Calculated properties

CdZnSi₂P₄ [I-4] by HSE06 → computed bandgap 2.1 eV
NaBiO₂ (sodium bismuth oxide) [C2/c] by r2SCAN → atomic volume 16 A^3/atom [experiment: volume 15.60 Å³/atom (diffraction)]
TmNbO4 [C2/c] by HSE06 → ΔEf -3.3 eV atom⁻¹
NdRh₃H₆ (neodymium rhodium hydride) [Cm], (121)-oriented surface by r2SCAN → E_surf 0.9 J m⁻²
intermetallic Sc₄NiAu₃ [P4/mmm] by r2SCAN → incompressibility 116 GPa
Ca2IrO5 [Pnma] by r2SCAN → incompressibility 94 GPa
Tl₂HgSnTe₄ (thallium mercury tin telluride) [I-42m] by strained cells' levels (r²SCAN, without spin-orbit coupling) → deformation potential constant E1 for electrons 0.9 eV
RaCa₃Ti₄O₁₂ (radium calcium titanium oxide) [P4/mmm] by r²SCANh → high-frequency dielectric constant 5.29, lowest Γ-point optical vibrational wavenumber -166 1/cm, highest phonon frequency at Γ with the non-analytical term correction 880 1/cm
Sc₅Ti₃N₈ (scandium titanium nitride) [R-3m], element: Ti by r²SCAN, harmonic → square root of the one-axis MSD of titanium atoms at 298 K calculated with the r²SCAN functional 0.059 Å
intermetallic BaPdGa₆ [P4/mmm] by r2SCAN → net magnetization 0.0 μB/atom
HoHfB₄ (holmium hafnium boride) [P6/mmm], (10-12)-oriented surface by r2SCAN → work function Φ 3.6 eV
Ca₂La₃N₄ (calcium lanthanum nitride) [C2/m] by LDA → density 5.42 g/cm^3, formation energy with respect to competing phases 26 meV per atom, total density of states (TDOS) at EF 0.35 per eV per atom
Nd₅ZnSe₄ (neodymium zinc selenide) [I4/m] by r²SCAN+rVV10 → density 6.87 g/cm^3, formation energy with respect to competing phases -3 meV per atom, total density of states (TDOS) at EF 0.35 per eV per atom
intermetallic Ba₃Sn₂(301) slab [P4/mbm] by r²SCAN+rVV10 → work function Φ 2.7 eV
TiTc2Sb [Fm-3m], temperature: 300 by Boltzmann equation in r²SCAN → average phonon linewidth-to-frequency ratio at 300 K from the Boltzmann transport equation with r2SCAN 0.36 %, ratio of coherence conductivity κc to total lattice thermal conductivity κL at 300 K (BTE with the r2SCAN functional) 1.12 %
Fe12As5 [R32] by r²SCAN+rVV10 (remark: the magnetic order is undecided) → maximum local magnetic moment 2.97 Bohr magnetons, magnetic polarization J 1.53 T, abs((N_↑ − N_↓)/(N_↑ + N_↓)) at EF 36 %, energy of the lowest non-ferromagnetic order relative to the ferromagnetic state -2 meV per magnetic atom
LiMnVO4 [Cmcm] by r²SCAN+U with the gap of HSE06, with independent particles → 365 nm k value of the film 0.02, 365 nm refractive index (RI) of the film 2.56
intermetallic ThFe₂Al₁₀ [Cmcm] by r2SCAN → shear modulus G 84 GPa, elastic modulus 197 GPa
MnTi₂O₆ (manganese titanium oxide) [C2/m] by r²SCAN+U → r2SCAN+U BTE phonon MFP at 50% thermal conductivity accumulation at 300 K 28.5 nm, four-phonon contribution to the total scattering rate of heat-carrying phonons at 300 K (BTE, r2SCAN+U) 4.4 %
Th₂CN [R-3m] by r2SCAN → reflectance contrast between polarisations at 800 nm 3 points
MgHg₄Te₅ (magnesium mercury telluride) [I-4m2], (100)-oriented surface by r2SCAN → E_surf 0.2 J m⁻²
K₂ZnSi₂O₆ [C222₁] by r2SCAN (remark: without LO-TO splitting) → maximum zone-center phonon frequency (no LO-TO splitting) 1042 1/cm
BiScSe₃ (bismuth scandium selenide) [Pnma] by HSE06, on the structure from r²SCAN+rVV10, of the electrons alone, at long wavelengths → Δn (HSE06) 0.252, HSE06 refractive index 3.037
TlMoO₂(PO₄) [Fddd] by r2SCAN → net magnetization 0.0 μB/atom